DFT results

With PET-OMat-S (machine-learned potential), we obtain for Nb2CSi (No. 166) a bulk modulus of 179 GPa. Calculations on diamond cubic Si (Fd-3m) with r²SCAN yield an average volume per atom of 20.2 Å3/atom. As measured, Si (Fd-3m) has a volume of 20.02 Å³/atom (diffraction). With PBEsol, we obtain for a sheet of Ta2PdSe6 (-0.8% uniaxial strain in its plane, at right angles to a shortest lattice vector) a resulting in-plane strain in the transverse direction of 0.105 %. With vdW-DF, we obtain for sodium manganese dioxide (NaMnO2) (No. 2) (under uniaxial strain of +1% in the [001] direction, other dimensions fixed) a largest single-site spin moment (m_max) of 3.466 Bohr magnetons. Experiment gives unstrained NaMnO2 (P-1) an ordered moment of 2.92 μB (for Mn, neutron powder diffraction). With PBE+D3(BJ), we obtain for WMo3Se3S3Te2 (No. 6) a shortest center-to-vertex distance in the Mo coordination polyhedron of 2.400 Å and a maximum first-shell Mo–neighbour separation r_max of 2.713 Å. Calculations on CsAuO (Cmcm) with PBE+U+D3 yield a G_Hill of 4.55 GPa, a Hill Young's modulus EH of 12.57 GPa, a VRH Poisson's ratio of 0.381, a vL (polycrystal) of 1.954 km s⁻¹ and a S-wave velocity of the polycrystalline material of 0.858 km s⁻¹. With PET-MAD-S 1.6 (machine-learned potential), we obtain for AuAg2CuIn (No. 160) a bulk modulus of 89 GPa. With MACE-MPA-0 (machine-learned potential), we obtain for NbMo2 (P-3m1) a bulk modulus of 280 GPa. With MACE-MPA-0 (machine-learned potential), we obtain for LiFeS2O8 (No. 12) (under an applied pressure of 6 GPa) an average volume per atom of 10.6 Å3/atom. With EAM (force field), we obtain for L10 AuAg (P4/mmm) (-1.5% uniaxial strain along [100]) (remark: without LO-TO splitting) a top zone-centre optical mode of 156 cm⁻¹. Calculations on anatase hafnium oxide with r²SCAN+rVV10 (remark: doubtful: it includes the strain energy of another functional's geometry) yield an E_form of -3.93 eV atom⁻¹. Measurements on HfO2 (P21/c) find a formation enthalpy of -1145 kJ/mol (298 K, Barin thermochemical tables). With PET-OMAD-S+D3(BJ) (machine-learned potential), we obtain for WMoS3Se (No. 156) ((0001)-plane biaxial strain: -1.6%) an average volume per atom of 16.5 Å3/atom.